Calculated properties

When hexagonal Co3Hf3Ge2Si in P-6 is calculated with PET-OMat-S (machine-learned potential), the incompressibility is 169 GPa. When Al4PAs3 in Amm2 is calculated with GFN1-xTB (tight binding), the incompressibility is 68 GPa. We ran PET-OMAD-S (machine-learned potential) on hexagonal SiC in P-6m2 and found that its incompressibility is 191 GPa. In the lab, SiC (cubic, F-43m) shows a bulk modulus of 225 GPa. We ran PET-MAD-S 1.6+D3(BJ) (machine-learned potential) on rhombohedral In8P3As5 in R3m and found that its incompressibility is 61 GPa. When orthorhombic AlGaNP in Pmm2 is calculated with SevenNet-0 (machine-learned potential), the incompressibility is 87 GPa. When CoNi2Cu in R3m is calculated with MACE-MPA-0 (machine-learned potential), the incompressibility is 188 GPa. When Ga3InN4 in I4/mmm is calculated with PBEsol, the incompressibility is 211 GPa. We ran PET-MAD-S 1.6 (machine-learned potential) on Zr4AlN3 in P63/mmc and found that its incompressibility is 163 GPa. We ran PET-OMat-S (machine-learned potential) on hexagonal ZrN in P63/mmc (on the lattice of NbN) and found that its incompressibility is 349 GPa. Measurements on unstrained ZrN (Fm-3m) find a bulk modulus of 248 GPa. When C in Fd-3m is calculated with rev-vdW-DF2, the incompressibility is 429 GPa. In experiments on it, the bulk modulus is 443 GPa (diamond). We ran PBE on rhombohedral AlInO3 in R3m and found that its incompressibility is 182 GPa. We ran MACE-MPA-0 (machine-learned potential) on L12 MnNi3 in Pm-3m and found that its incompressibility is 191 GPa. We ran PBE on cubic ZnS2 in Pa-3 and found that its incompressibility is 70 GPa. When rhombohedral Al2NP in R3m is calculated with PET-OMAD-S (machine-learned potential), the incompressibility is 115 GPa. When rhombohedral SnC in R-3m is calculated with PET-OMat-S (machine-learned potential), the incompressibility is 97 GPa. We ran PBE+D3(BJ) on CuBiO2 in P4mm and found that its incompressibility is 69 GPa. When GePb4 in R-3m is calculated with PBE, the incompressibility is 29 GPa. When rhombohedral GaIn3Sc3N7 in R3m is calculated with PET-OMAD-S (machine-learned potential), the incompressibility is 190 GPa. We ran CHGNet 0.3.0 (machine-learned potential) on tetragonal CrMgBa2O6 in P4/mmm and found that its incompressibility is 92 GPa. We ran rev-vdW-DF2 on Ge-I and found that its incompressibility is 57 GPa. In the lab, it shows a bulk modulus of 77.2 GPa (isothermal). We ran GFN1-xTB (tight binding) on diamond cubic Si and found that its incompressibility is 84 GPa. Measurements on Si (Fd-3m) find a bulk modulus of 98 GPa (isothermal). We ran r2SCAN on inverse perovskite PbBa3O in Pm-3m and found that its incompressibility is 39 GPa. We ran MACE-MPA-0 (machine-learned potential) on tetragonal BiAlZr2Te2 in P-4m2 and found that its incompressibility is 79 GPa. We ran MACE-MPA-0 (machine-learned potential) on monoclinic NbYMg2O6 in Cc and found that its incompressibility is 98 GPa. We ran PET-OMAD-S (machine-learned potential) on TaNb3P4 in C2 and found that its incompressibility is 183 GPa. When monoclinic TiZrPb2O6 in Cm is calculated with PBE, the incompressibility is 101 GPa. In experiments on PbZr0.5Ti0.5O3 (alloy), the bulk modulus is 76 GPa (ceramic, sample possibly porous). We ran SevenNet-l3i5 (machine-learned potential) on AgAlTe2 in R-3m and found that its incompressibility is 49 GPa. When KScHf2O6 in Amm2 is calculated with MACE-MPA-0 (machine-learned potential), the incompressibility is 133 GPa. When monoclinic TiZr2HfN4 in C2/m is calculated with PET-MAD-S 1.6 (machine-learned potential), the incompressibility is 216 GPa. We ran PBEsol on orthorhombic Ag2Te in Cmce and found that its incompressibility is 68 GPa. Measurements on Ag2Te (monoclinic beta-Ag2Te, P21/c) find a bulk modulus of 66.48 GPa (powder, 300 K, high-pressure XRD). We ran PBE on TiN in Fm-3m (on the lattice of ScN) and found that its incompressibility is 113 GPa. Experimentally, unstrained TiN (cubic, Fm-3m) has a bulk modulus of 325 GPa. We ran PET-OMat-S (machine-learned potential) on Cs2Te in Fm-3m and found that its incompressibility is 10 GPa.